Calculated properties

B1WC run on Ga6N5P in R3 finished: calculated band gap = 2.2 eV
r²SCAN run on AlB2-type magnesium diboride in P6/mmm finished: calculated band gap = 0.0 eV; vs expt.: band gap 0 eV (a metal, no gap)
HSE run on CdBaOS, (11-20) film, roughly 8 angstroms thick, using the ordered phase's crystallographic axes, outermost barium atoms replaced by strontium finished: calculated band gap = 3.2 eV
GGA-PBEsol run on Mg8AuAl2 in Immm finished: calculated band gap = 0.0 eV
HSE run on tetragonal Zn2NbMg in P4/mmm finished: calculated band gap = 0.0 eV
OFR2 run on trigonal In2AuPd in P-3m1 finished: calculated band gap = 0.0 eV
vdW-DF3-opt1 run on Cu4Mg2Ca, (100) film, roughly 8 angstroms thick, using the ordered phase's crystallographic axes finished: calculated band gap = 0.0 eV
GGA-PBEsol run on orthorhombic Au2InSb(100) surface in Pmmn, film thickness 4.3 Å finished: calculated band gap = 0.0 eV
HSE run on Hf4IrRh3As4 in P-43m finished: calculated band gap = 0.9 eV
r2SCAN+SOC run on orthorhombic In2PtSc(001) surface in Cmcm, film thickness 11.4 Å finished: calculated band gap = 0.0 eV
HSE12s run on Mg2ZnO3, (001) film, about 13 Å thick ({100} on the underlying cubic axes), with Cd for the outermost Zn finished: calculated band gap = 1.7 eV
r²SCAN run on orthorhombic PtNbSi(110) surface in Pnma, film thickness 4.9 Å finished: calculated band gap = 0.0 eV
HISS run on hexagonal CuPt3Y2(10-10) surface in P63/mmc, film thickness 4.7 Å finished: calculated band gap = 0.0 eV
HSE run on orthorhombic scandium digermanide (ScGe2) in Cmcm finished: calculated band gap = 0.0 eV; vs expt.: band gap 0 eV (a metal, no gap)
SOGGA run on trigonal Pb2CaTe3(11-20) surface in P-3m1, film thickness 11.3 Å finished: calculated band gap = 0.8 eV
r²SCAN run on Mg2BaGe2, (100) film, t ≈ 9 Å, outermost Mg atoms replaced with Al finished: calculated band gap = 0.0 eV